tetragonal Al3NSb2 (I-4m2) was studied in PET-OMat-S (machine-learned potential), where its enthalpy of formation equals -0.12 eV per atom.
Experimentally, ZnTe (F-43m) has a Poisson's ratio of 0.31, a longitudinal speed of sound of 3.8 km/s (298 K) and a Debye temperature of 225 K (cubic, single crystal). Within PBEsol, cubic ZnTe is found to have a VRH Poisson's ratio of 0.299, a vL (polycrystal) of 3.830 km/s, a polycrystalline shear wave velocity of 2.050 km/s and a θD^el of 224.8 K.
rhombohedral YTlTe2 (yttrium thallium telluride) (R-3m) was studied in PET-OMAD-S (machine-learned potential), where its volume equals 32.9 A^3/atom.
Measurements on LiIrAl2 (Fm-3m) find a volume of 13.54 Å³/atom (diffraction). Within PBEsol, LiIrAl2 (Fm-3m) is found to have a volume of 13.5 A^3/atom.
Within vdW-DF-cx, MoSi2-type Ti2Pd (I4/mmm) (-1.5% biaxial strain in the (001) plane) is found to have a calculated energy band gap of 0.00 eV.
In the lab, unstrained TiC (Fm-3m) shows a volume of 10.13 Å³/atom (diffraction). Within r2SCAN, rock-salt TiC (Fm-3m) (-0.8% biaxial strain in the (001) plane) is found to have a volume of 10.0 A^3/atom.
cubic K8SeS3 (Pm-3m) was studied in PBEsol, where its G_VRH equals 9.73 GPa, its modulus of elasticity (Hill average) equals 25.10 GPa, its highest zone-center phonon frequency of the computed cell equals 178.8 cm-1, its mixing energy relative to K2S and K2Se in the Fm-3m structure equals 2.371 meV per atom, its VRH Poisson's ratio equals 0.290 and its vL (polycrystal) equals 4.040 km/s.
Within PBE, trigonal Ru-Cu compound Ru2Cu (P-3m1) is found to have a DOS within ~0.2 eV of EF of 1.159 states/eV per atom and an average Fermi velocity of 3.886 10⁵ m/s.